First-principles data

formula, space group, system, theory, remark, result, measured
In4Al4NAs7, R3m, at 3 GPa, r²SCAN, -, dilatation ΔV/V -3.844 %, -
InGa3N3As, P3m1, -, GGA-PBEsol, -, mean atomic volume 14.9 Å³/atom, -
HgBe3S2Se2, Pmm2, -0.8% biaxial strain in the (001) plane, GGA-PBEsol, without LO-TO splitting, top zone-centre optical mode 602 1/cm, -
CsBeAs, P4/nmm, -, evGW0@r²SCAN, -, calculated minimum direct band gap 1.389 eV, -
Mn4BC, I422, -, HSE03, -, calculated band gap 0.00 eV, -
SnSe2, Pa-3, -, GGA-PBEsol, -, mean atomic volume 28.5 Å³/atom, SnSe2 (P-3m1): volume 25.73 Å³/atom (diffraction)
Ti2Zn, P6_3/mmc, -, MACE-MPA-0 (machine-learned potential), -, bulk elastic modulus 111 GPa, -
BeZn3Se3Te, R3m, -, r²SCAN+SOC, doubtful: it includes the strain energy of another functional's geometry, formation energy -0.71 eV/atom, -
Ca6ZrSe8, Fm-3m, "under biaxial strain of -2.25% in the (001) plane, other dimensions fixed", DD-r²SCANH, -, calculated minimum direct band gap 3.014 eV, -
V2Fe, Fddd, -, HSE03, -, mean atomic volume 12.0 Å³/atom, -
Hf2RhAu3, P4mm, -, GGA-PBEsol, -, mean atomic volume 17.4 Å³/atom, -
OsGaTl, I4mm, -, LDA, -, electronic density of states near the Fermi level (within about 0.2 eV) 0.247 states/eV per atom; Fermi velocity averaged over the Fermi surface 4.827 10⁵ m/s, -
PbBi2O4, R-3m, -, HSE06, -, calculated band gap 2.77 eV, -
Ba2LaZrO6, C2/m, -2.4% uniaxial strain along [010], MACE-MPA-0 (machine-learned potential), -, mean atomic volume 17.2 Å³/atom, -
Ni2AgSn2, P3m1, -, GGA-PBEsol, -, c33 214.9 GPa; c44 49.46 GPa; directionally averaged bare plasma frequency 4.903 eV; unscreened plasma energy in the basal plane 5.410 eV; intraband plasma frequency ωp (E ∥ c) 3.685 eV; ρ0λ averaged over transport directions 14.08 10⁻¹⁶ Ω m², -
CuAl4InO8, R3m, -, AM05, -, calculated minimum direct band gap 0.459 eV, -
L12 Ni3Al, -, +3.6% biaxial strain parallel to (110), WC, -, electronic density of states near the Fermi level (within about 0.2 eV) 0.988 states/eV per atom; Fermi velocity averaged over the Fermi surface 2.240 10⁵ m/s, -
BaFe2PAs, I4mm, "ε_[100] = -1.5%, uniaxial", r²SCAN+rVV10, -, calculated band gap 0.00 eV, -
Pd3Pt5, Amm2, -, HSE06, -, mean atomic volume 15.1 Å³/atom, -
LaBiRuAlO6, R3, under an applied pressure of 3 GPa, GGA-PBEsol, -, minimum optical phonon frequency ω_min at the Γ point (imaginary modes negative) 113.6 1/cm, -
ScNb2Si2, P4/mbm, -, HSE06, -, calculated band gap 0.00 eV, -
LiAgPb2I6, R3, -, MACE-MPA-0 (machine-learned potential), without LO-TO splitting, top zone-centre optical mode 138 1/cm, -
ScInGa2N4, P2/m, "uniaxial [001] strain of +3%, laterally clamped", GGA-PBEsol, -, calculated minimum direct band gap 0.860 eV, -
LaRhPdAu, Pmmm, -, PET-OMAD-S (machine-learned potential), -, mean atomic volume 18.5 Å³/atom, -